Simulation summary

Formula  Symmetry  Functional  Volume [Å³ per atom]  experiment
PbCl2-type ThS2  -  GGA-PBEsol  21.7  volume 22.25 Å³/atom (diffraction)
TaNi3  Pmmn  EAM (force field)  11.9  volume 12.34 Å³/atom (diffraction)
FePtPdNi  Pmmm  GGA-PBEsol  13.0  -
PbCdSe2  P3m1, #156  GGA-PBE  34.7  -